Computed values

Within PBE, a Pd_Ni center in cubic Ni in Fm-3m (site fraction 1/27) is found to have a density of states within about 0.4 eV of the Fermi level of 1.471 states/eV per atom, a spin polarisation near the Fermi level of -67.60 %, a net spin moment of the cell of 17.15 μB and a largest spin moment on one atom of 0.663 μB.

Within HSE06@PBE, γ-GaSe in R3m is found to have a calculated band gap of 1.69 eV. In experiments on GaSe (R3m), the band gap is 2.1 eV (Photoluminescence).

Within PBEsol, a neutral N vacancy (next to 4 Sc) in Sc2GaAlN4 in P3m1 (32-atom cell) (remark: doubtful) is found to have a net spin moment of the cell of 0.998 μB.

Sr2HfTiO6 in Fm-3m was studied in PBEsol, where its volume equals 12.8 Å³/atom.

Sb substituting for Si (site 1 of 4) in SnSi4C5 in P3m1 (1 in 16) was studied in PBE+D3 (remark: doubtful: it includes the strain energy of another functional's geometry), where its substitution energy equals 4.19 eV.

Within r2SCAN, the (101) facet of tetragonal CuO in P4_2/mmc (d_slab = 5.1 Å) is found to have a work function of 5.69 eV. Measurements on CuO (C2/c) find a work function of 5.34 eV (photoelectric threshold of semiconductor, surface possibly not fully clean).

Within PBE, a v_Au (q = 0) center in cubic BiAu2 in Fd-3m (periodic cell with 24 atoms) is found to have a mean outward shift of the defect site's first shell of neighbours of -0.109 Å and a largest shift of a host atom of 0.119 Å.

Within PBE, Al3In in I4/mmm is found to have a lattice constant a of 4.159 Å and a lattice constant c of 8.943 Å.

Within PBE, tetragonal PdPtSi in I-4m2 is found to have a bulk modulus of 182 GPa.

monoclinic Ni3Sb4 in C2/m was studied in PBEsol, where its lattice constant a equals 12.20 Å, its lattice constant b equals 4.003 Å, its lattice constant c equals 5.419 Å, its density equals 8.633 g/cm³, its mean distance to the nearest neighbour equals 2.579 Å and its β of the conventional cell equals 105.4 °.

hexagonal MoTiN2 in P-6m2 was studied in LDA, where its formation energy equals -1.39 eV/atom.

A (0001)-oriented film of ScLa3 (slab thickness of about 8 Å) was studied in LDA, where its density of states within about 0.2 eV of the Fermi level equals 2.065 states/eV per atom.

Within HSEsol, the (11-20) facet of trigonal TiSiC2 in P3m1 (d_slab = 6.5 Å) is found to have a calculated smallest direct gap of 1.661 eV.

Within PBE, the (110) facet of cubic NiMoSi in F-43m (d_slab = 4.0 Å) is found to have a density of states within about 0.2 eV of the Fermi level of 0.730 states/eV per atom and a largest spin moment on one atom of 0.000 μB.

The (110) facet of zinc-blende GaP (d_slab = 15.4 Å) was studied in HSE06@PBE, where its electron affinity equals 3.99 eV. In experiments on it, the electron affinity is 3.45 eV (single crystal, (110) face, cleaved surface, approximate preliminary value, photoemission).

The (11-20) facet of trigonal Sc3C2F in P-3m1 (d_slab = 8.3 Å) was studied in rSCAN, where its ionization energy equals 3.48 eV.